First-principles data

According to r²SCAN, C4 Nb6 Ta1 W1 (space group P3m1, no. 156) (+1% biaxial (0001) strain at constant perpendicular cell length) has a N(E) within ~0.4 eV of E_F of 0.389 states/eV per atom, a strain-induced change in total energy of 5.097 meV atom⁻¹ and a mean in-plane normal stress in the tension-positive convention of 5.749 GPa.
According to r²SCAN+D3(BJ), S3 Se5 Ta1 W3 (space group P3m1, no. 156) has a formation energy per atom of -0.79 eV/atom.
At the r²SCAN level, Cd4 Mg1 S8 Zn3 (space group P3m1, no. 156) (uniaxial [0001] strain of +1.6%) shows a mean strain normal to the load axis of -0.487 %.
At the LDA level, wolfram shows a V/N of 15.4 Å3/atom. When it is measured, the volume is 15.85 Å³/atom (diffraction).